Calculated properties

PBEsol run on orthorhombic VNiSi (Pnma), ε_[001] = +1.2%, uniaxial finished: electronic density of states near the Fermi level (within about 0.4 eV) = 0.788 states/eV per atom, ΔE vs. the undeformed cell = 1.071 meV per atom, uniaxial stress σ (positive in tension) = 2.539 GPa
PET-MAD-S 1.6 (machine-learned potential) run on Cs3RbI4 (Im-3m) finished: atomic volume = 47.5 Å3/atom
PBEsol run on monoclinic La8Al2Sb2SeS3 (C2/m) finished: atomic volume = 28.7 Å3/atom
PET-MAD-S 1.6 (machine-learned potential) run on cubic Ta3Zn (Pm-3n) finished: heat of formation = 0.02 eV/atom
DD-r2SCANH run on α-tellurium dioxide (P41212), ε_[001] = -2%, uniaxial finished: theoretical direct band gap = 4.747 eV; vs experiment: unstrained TeO2 (alpha-TeO2 (paratellurite), P41212): smallest direct gap 3.79 eV (powder, diffuse reflectance spectroscopy)
PBEsol run on PdAuAg2In6 (P2) finished: 589 nm reflectivity = 82.03 %, 589 nm refractive index = 1.497, extinction coefficient κ (λ = 589 nm) = 5.204, 193 nm refractive index = 0.592, extinction coefficient κ (λ = 193 nm) = 1.748
PBEsol run on orthorhombic Ba2GaBi2 (Cmc21) finished: electronic density of states near the Fermi level (within about 0.2 eV) = 0.381 states/eV per atom
r²SCAN run on PbV2O6 (P-31m) finished: harmonic average of the effective mass of holes over crystal directions = 0.596 m0